Calculated properties

We ran PET-OMat-S (machine-learned potential) on ErRu2GaC in Cmcm and found that its shear modulus (Hill average) is 42.80 GPa, its Young's modulus (Hill average) is 117.4 GPa, its Poisson's ratio (Hill average) is 0.371, its longitudinal speed of sound in a polycrystal is 4.681 km/s, its transverse speed of sound in a polycrystal is 2.118 km/s and its elastic Debye temperature is 283.9 K. When Cu<sub>2</sub>InBSe<sub>4</sub> in Ama2 is calculated with PET-OMat-S (machine-learned potential), the shear modulus (Hill average) is 25.14 GPa, the Young's modulus (Hill average) is 66.60 GPa, the highest zone-centre vibration of the computed cell is 578.8 cm⁻¹, the energy relative to the I-4 order is 32.00 meV/atom, the Poisson's ratio (Hill average) is 0.324 and the longitudinal speed of sound in a polycrystal is 4.164 km/s. When RbInBiH in P3m1 (on the lattice of RbGaBiH) is calculated with SG4, the shear modulus (Hill average) is 13.83 GPa, the Young's modulus (Hill average) is 36.18 GPa, the elastic constant C11 is 72.99 GPa, the elastic constant C12 is 32.17 GPa and the elastic constant C13 is 21.40 GPa. When BaZrS<sub>3</sub> in I4/mcm is calculated with PET-MAD-S 1.6 (machine-learned potential), the shear modulus (Hill average) is 29.66 GPa, the Young's modulus (Hill average) is 78.76 GPa, the elastic constant C11 is 116.5 GPa, the elastic constant C12 is 50.22 GPa, the elastic constant C13 is 50.76 GPa and the elastic constant C33 is 154.6 GPa. As measured, BaZrS3 (Pnma) has a Young's modulus of 84.2 GPa (single crystal, nanoindentation).